- Nb₂P₃Ta in Cc: WC (remark: doubtful: it includes the strain energy of another functional's geometry) formation energy -1.07 eV per atom
- LuGa3 in Pm-3m: GGA-PBE formation energy -0.49 eV per atom; vs observed: formation enthalpy -209 kJ/mol (high-temperature direct synthesis calorimetry)
- Ge₇Si₅ in C2: GGA-PBE (remark: doubtful: it includes the strain energy of another functional's geometry) formation energy 0.03 eV per atom
- FeSTe in Pmn2₁: GGA-PBEsol formation energy -0.40 eV per atom
- Ta2As3P in Cm: MACE-MPA-0+D3(BJ) (machine-learned potential) formation energy -0.56 eV per atom
- C54-Si₂Ti: GGA-PBE formation energy -0.55 eV per atom; vs observed: formation enthalpy -171 kJ/mol (solute-solvent drop calorimetry)
- MgS₃Zn₂ in Cc: GGA-PBEsol (remark: doubtful: it includes the strain energy of another functional's geometry) formation energy -1.01 eV per atom
- Ti2NbN3 in I4/mmm: rVV10 (remark: doubtful: it includes the strain energy of another functional's geometry) formation energy -1.46 eV per atom
- AlGa₂O₆Ti in R3: MACE-MPA-0 (machine-learned potential) formation energy -2.50 eV per atom
- MoP₂ in Cmc2₁: GGA-PBEsol formation energy -0.63 eV per atom
- AlInO₃ in R32: GGA-PBE formation energy -2.20 eV per atom
- Cd₃Na₂Se₄ in P4̄3m: DFT-LDA (remark: doubtful: it includes the strain energy of another functional's geometry) formation energy -0.68 eV per atom
- InGaZnO4 in R3m: GGA-PBEsol formation energy -1.72 eV per atom
- BiGeSbSe₄ in R3m, atomically thin sheet, 1 layer: r2SCAN+rVV10 (remark: doubtful: it includes the strain energy of another functional's geometry) formation energy -0.23 eV per atom
- NbO₄Y in P2/c: RPBE (remark: doubtful: it includes the strain energy of another functional's geometry) formation energy -3.06 eV per atom
- TeZr in P6̄m2: GGA-PBEsol (remark: doubtful: it includes the strain energy of another functional's geometry) formation energy -0.98 eV per atom